DFT results

DFT-r2SCAN gives cubic Ba2 Lu1 O6 P1 (Fm3̄m, cubic) (constrained to the Ba₂LuSbO₆ lattice) a calculated lowest direct band-gap energy E_dir of 3.456 eV.

B3LYP gives tetragonal Al2 P1 Sb1 (P4̄m2, tetragonal) ((110) plane strained biaxially by -2%) a calculated lowest direct band-gap energy E_dir of 1.800 eV.

HISS gives monoclinic B2 Ba1 Cd1 O6 Sr1 (Cm, monoclinic) a calculated lowest direct band-gap energy E_dir of 5.901 eV.

PBE0-1/3 predicts that trigonal Co2 P2 Sr1 (P3₂21, trigonal) (constrained to the SrIr₂P₂ lattice) (remark: doubtful) has a calculated lowest direct band-gap energy E_dir of 1.649 eV.

DFT-HSE06 predicts that monoclinic O1 Te5 W3 (Cm, monoclinic) has a calculated lowest direct band-gap energy E_dir of 1.371 eV.

r2SCAN0 predicts that Ba2SeTe (R3m) has a calculated lowest direct band-gap energy E_dir of 3.906 eV and an energy difference ΔE with respect to the R3̄m phase of 91.81 meV per atom.

DFT (LDA) gives cubic Al1 O3 Sc1 (Pm3̄m, cubic) a calculated lowest direct band-gap energy E_dir of 2.294 eV.

DFT-HSE06 gives rhombohedral Al2 Ga1 In2 N5 (R3m, rhombohedral) (ε_[11̄00] = +1%, uniaxial) a calculated lowest direct band-gap energy E_dir of 1.904 eV.

DFT-r2SCAN gives rhombohedral As1 O1 Y1 Zn1 (R3̄m, rhombohedral) (constrained to the YZnPO lattice) a calculated lowest direct band-gap energy E_dir of 1.266 eV. Experiment gives unstrained As1 O1 Y1 Zn1 (P4/nmm) a band gap of 1.9 eV (optical).

DFT-PBEsol gives beta-Al₂TiO₅ (Cmcm, orthorhombic) (ε_[010] = +2.4%, uniaxial) a calculated lowest direct band-gap energy E_dir of 3.283 eV.

DD-r2SCANH predicts that tetragonal Be1 S2 Zn1 (P4̄m2, tetragonal) (ε_[001] = +1.5%, uniaxial) has a calculated lowest direct band-gap energy E_dir of 4.754 eV.

CAM-B3LYP gives tetragonal F4 Pt1 Zn1 (I4̄, tetragonal) (constrained to the PdZnF₄ lattice) (remark: doubtful: it relaxed to a cell whose proportions differ from the given one's by over 8%) a calculated lowest direct band-gap energy E_dir of 7.383 eV.